Calculated properties

[r2SCAN+D3(BJ)] monoclinic Sc6Se2Te7 (C2/m): mh* (harmonic average over directions) = 0.317 m_e
[DFT-LDA] orthorhombic Ta2O5 (Pbam): calculated band gap = 3.1 eV; vs experiment: Ta2O5 (phase not stated): band gap 4.2 eV (300 K)
[mBJ] tetragonal PbTi2SnO6 (P4/mmm) (remark: doubtful): me* = 0.85 m_e
[GGA-PBEsol] orthorhombic VTi3Si8 (Amm2): formation energy per atom = -0.6 eV atom⁻¹
[GGA-PBEsol] SiGe (R-3m), +3% uniaxial strain along [11-20]: strain energy per atom = 8.073 meV per atom, longitudinal stress in uniaxial tension (+) or compression (−) = 3.950 GPa
[r2SCAN meta-GGA] NbSSe, sheet, -0.5% biaxial strain in its plane: density of electronic states g(E) within roughly 0.2 eV on either side of the Fermi level = 0.905 states/eV per atom
[GGA-PBEsol] NaMgNdHg (F-43m) (remark: not the ground state): density of electronic states g(E) within roughly 0.2 eV on either side of the Fermi level = 2.365 states/eV per atom, mean Fermi speed = 1.243 10⁵ m/s, near-EF spin polarization = 58.15 %, maximum spin magnetic moment on a single atom = 3.289 μB
[PET-OMat-S+D3(BJ) (machine-learned potential)] monoclinic Bi4Sb2Te9 (C2/m): lowest optical phonon frequency at Γ (imaginary shown as negative) = 26.94 cm^-1
[GGA-PBE] orthorhombic Ti3MoCN (Imm2): atomic volume = 13 Å3/atom
[GGA-PBEsol] hcp La (remark: doubtful: the k-mesh, or the interpolation on it, may be too coarse): mean nearest-neighbor separation = 3.648 Å, shortest La nearest-neighbour distance = 3.648 Å, first-shell La bond distance (max.) = 3.658 Å
[GGA-PBE] hexagonal FePtAs (P-62m), -2.4% biaxial strain parallel to (0001): magnetic moment per atom = 0.9 Bohr magnetons per atom
[optB88-vdW] SnSeTe, sheet, on the lattice of MoSeTe: lowest optical phonon frequency at Γ (imaginary shown as negative) = 25.26 cm^-1
[GGA-PBEsol] tetragonal Pb2RuTaO6 (P4/mmm), uniaxial strain ε = +1% along [001]: density of electronic states g(E) within roughly 0.2 eV on either side of the Fermi level = 0.304 states/eV per atom, near-EF spin polarization = -38.22 %, maximum spin magnetic moment on a single atom = 0.708 μB, strain energy per atom = 1.160 meV per atom, longitudinal stress in uniaxial tension (+) or compression (−) = 3.108 GPa
[PET-OMat-S+D3(BJ) (machine-learned potential)] tetragonal ordered Sc0.5In0.5N (P-4m2): formation energy per atom = -0.9 eV atom⁻¹
[r2SCAN meta-GGA] Fe2AlB2 (Cmmm) (remark: doubtful: it includes the strain energy of another functional's geometry): formation energy per atom = -0.3 eV atom⁻¹
[GGA-PBEsol] rutile TiO2 (P4_2/mnm), uniaxial strain ε = +1% along [001]: atomic volume = 10 Å3/atom; vs experiment: unstrained TiO2 (P42/mnm): volume 10.39 Å³/atom (300 K, diffraction)
[optB88-vdW] tetragonal Ga2AlPAs2 (I-4m2): mh* (harmonic average over directions) = 0.143 m_e, arithmetic mean of the Voigt and Reuss shear moduli = 43.44 GPa, modulus of elasticity (Hill average) = 107.0 GPa, C11 = 132.0 GPa, C12 = 20.93 GPa
[GGA-PBE] MoRh (R-3m), -1% biaxial strain in the (0001) plane: atomic volume = 15 Å3/atom
[HSE06 hybrid DFT] cubic ordered Mg0.25Zn0.75O (P-43m), uniaxial strain ε = -1.5% along [001]: calculated smallest valence-to-conduction band gap at the same k-point = 2.900 eV; vs experiment: Mg0.25Zn0.75O (alloy, wurtzite, P63mc): band gap 3.8 eV (film, 300 K, optical absorption)
[RPBE+D3] tetragonal Ba3O2Se (I4/mmm) (remark: doubtful: it includes the strain energy of another functional's geometry): formation energy per atom = -2.1 eV atom⁻¹
[DFT-LDA] NbWO5 (I4mm): density of electronic states g(E) within roughly 0.2 eV on either side of the Fermi level = 0.274 states/eV per atom
[SCAN] B1 HfN, at 1.5 GPa: density of electronic states g(E) within roughly 0.2 eV on either side of the Fermi level = 0.290 states/eV per atom, mean Fermi speed = 11.38 10⁵ m/s
[GGA-PBEsol] monoclinic Co4Cu (Cm), uniaxial strain ε = -3% along [100]: density of electronic states g(E) within roughly 0.2 eV on either side of the Fermi level = 0.968 states/eV per atom, near-EF spin polarization = -64.77 %, maximum spin magnetic moment on a single atom = 1.547 μB, longitudinal stress in uniaxial tension (+) or compression (−) = -8.032 GPa
[GGA-PBE] tetragonal CrNbN2 (P4/mmm), +1.6% axial strain along [001] at fixed cross-section: density of electronic states g(E) within roughly 0.2 eV on either side of the Fermi level = 0.463 states/eV per atom, mean Fermi speed = 5.914 10⁵ m/s, near-EF spin polarization = 1.89 %, maximum spin magnetic moment on a single atom = 2.339 μB
[GGA-PBE] hexagonal LaCl3 (P6_3/m), +3.6% biaxial strain parallel to (0001): out-of-plane strain normal to (0001) = -2.923 %
[MACE-MPA-0+D3(BJ) (machine-learned potential)] rutile SnO2, at 8 GPa: incompressibility = 230 GPa; vs experiment: SnO2 (P42/mnm) at ambient pressure: bulk modulus 205 GPa
[revPBE] orthorhombic PdAuSn8 (C222), uniaxial strain ε = +1.5% along [010]: atomic volume = 27 Å3/atom
[rev-vdW-DF2] GeSb2Se4, free-standing 2D crystal (remark: doubtful): electron affinity = 5.7 eV
[SCAN] trigonal TaW3Mo2N6 (P3m1), +1.6% (0001) biaxial strain, out-of-plane dimension fixed: density of electronic states g(E) within roughly 0.4 eV on either side of the Fermi level = 0.509 states/eV per atom
[r2SCAN meta-GGA] face-centered cubic Au: C44 = 26.56 GPa; vs experiment: C44 42 GPa (cubic, single crystal, 296.5 K)
[GGA-PBEsol] tetragonal WV2MoO10 (P-4): atomic volume = 13 Å3/atom
[DFT-LDA] tetragonal Pb2HfNbO6 (P4/mmm), -3% axial strain along [100] at fixed cross-section: mean nearest-neighbor separation = 2.148 Å, shortest Hf nearest-neighbour distance = 1.961 Å, first-shell Hf bond distance (max.) = 2.053 Å